{"compound": "GaGeSbSe4", "space_group": "R3m", "method": "rVV10", "V/N [Å^3/atom]": 25.3}
{"compound": "Ga₄AlP₂Bi₃", "space_group": "No. 160", "method": "SevenNet-0 (machine-learned potential)", "remark": "without LO-TO splitting", "maximum zone-center phonon frequency (no LO-TO splitting) [cm-1]": 333}
{"compound": "Cd₃Zn₂S₃Te₂", "space_group": "No. 5", "method": "GGA-PBEsol", "longitudinal sound velocity vl (polycrystalline) [km/s]": 3.958, "polycrystalline shear wave velocity [km/s]": 1.954, "ΘD (elastic) [K]": 221.9}
{"compound": "Al₂Ga₂PAs₃", "space_group": "No. 160", "system": "same cell size and shape as In₂Al₂PAs₃", "method": "GGA-PBEsol", "remark": "without LO-TO splitting", "maximum zone-center phonon frequency (no LO-TO splitting) [cm-1]": 332}
{"compound": "rhombohedral KNbO3", "space_group": "R3m", "method": "SevenNet-l3i5 (machine-learned potential)", "V/N [Å^3/atom]": 13.7, "experiment": "KNbO3 (P4mm): volume 12.98 Å³/atom (diffraction)"}
{"compound": "Pt₅Rh", "space_group": "No. 65", "system": "-1.5% equibiaxial strain in (010)", "method": "r²SCAN", "V/N [Å^3/atom]": 14.9}
{"compound": "magnesium cyanamide", "space_group": "No. 166", "system": "+3% axial strain in the [0001] direction", "method": "r²SCAN", "lowest optical phonon frequency at Γ (imaginary shown as negative) [cm-1]": 250.4, "lattice thermal conductivity at 300 K, averaged over x, y and z [W m-1 K-1]": 25.63, "κ_lat ⊥ c at 300 K [W m-1 K-1]": 22.65, "directionally averaged lattice thermal conductivity at 300 K without isotope scattering [W m-1 K-1]": 26.77}
{"compound": "InScN₂", "space_group": "No. 164", "method": "PET-OMAD-S (machine-learned potential)", "elastic tensor component C44 [GPa]": 102.9, "ν_VRH": 0.240, "longitudinal sound velocity vl (polycrystalline) [km/s]": 7.229, "polycrystalline shear wave velocity [km/s]": 4.229, "ΘD (elastic) [K]": 612.5}
{"compound": "Zn₂NaRbP₂", "space_group": "No. 164", "method": "HSE", "a-axis lattice constant [Å]": 4.075, "unit-cell parameter c [Å]": 9.709, "density ρ [g/cm³]": 3.582, "mean NN distance [Å]": 2.690}
{"compound": "NaGaO2", "space_group": "I-42d", "method": "GGA-PBEsol", "V/N [Å^3/atom]": 13.0, "experiment": "NaGaO2 (Pna21): volume 13.12 Å³/atom (diffraction)"}
{"compound": "YAgTiS4", "space_group": "Imma", "system": "on the lattice of YAgHfS4", "method": "HSE", "calculated electronic band gap [eV]": 1.02}
{"compound": "CdCs₂Cl₂Br₂", "space_group": "No. 139", "method": "r²SCAN", "remark": "doubtful", "directionally averaged hole effective mass (harmonic mean) [m_e]": 3.005}
{"compound": "Ti₃Te₄S₂", "space_group": "No. 1", "method": "rVV10", "avg. distance from S to its 3 NNs [Å]": 2.439}
{"compound": "Zr3HfCN3", "space_group": "P4mm", "method": "HSE", "calculated electronic band gap [eV]": 0.00}
{"compound": "ZrTlLiF₆", "space_group": "No. 149", "system": "+1.5% equibiaxial strain in (0001)", "method": "GGA-PBEsol", "V/N [Å^3/atom]": 17.3}
{"compound": "NiPt₄Co", "space_group": "No. 123", "method": "MACE-MPA-0 (machine-learned potential)", "K0 [GPa]": 244}
{"compound": "LiTiPdIn", "space_group": "F-43m", "method": "r²SCAN", "lattice thermal conductivity at 300 K, averaged over x, y and z [W m-1 K-1]": 8.918, "directionally averaged lattice thermal conductivity at 300 K without isotope scattering [W m-1 K-1]": 9.153}
{"compound": "Ga₄SrBa₃Si₄", "space_group": "No. 187", "system": "-2.25% axial strain in the [0001] direction", "method": "HSE", "V/N [Å^3/atom]": 25.7}
{"compound": "CdMgSe₂", "space_group": "No. 122", "method": "GGA-PBEsol", "elastic tensor component C33 [GPa]": 61.94, "elastic tensor component C44 [GPa]": 21.90, "ν_VRH": 0.362, "longitudinal sound velocity vl (polycrystalline) [km/s]": 3.933, "polycrystalline shear wave velocity [km/s]": 1.827, "ΘD (elastic) [K]": 203.8}
{"compound": "In₂Ca₂O₅", "space_group": "No. 121", "method": "GGA-PBEsol", "ε(0)": 11.7}
{"compound": "Mn₃Cd₃Se₄Te₂", "space_group": "No. 156", "system": "same cell size and shape as Mg₃Mn₃Se₄Te₂", "method": "DFT-LDA", "calculated electronic band gap [eV]": 0.00}
{"compound": "Ru₄Ca₂Sr₂Si₃Ge", "space_group": "No. 107", "method": "PET-OMAD-S (machine-learned potential)", "K0 [GPa]": 54}
{"compound": "Al₃CuIrW", "space_group": "No. 10", "method": "r²SCAN", "V/N [Å^3/atom]": 17.2}
{"compound": "VTiP", "space_group": "No. 59", "method": "vdW-DF-cx", "calculated electronic band gap [eV]": 0.00}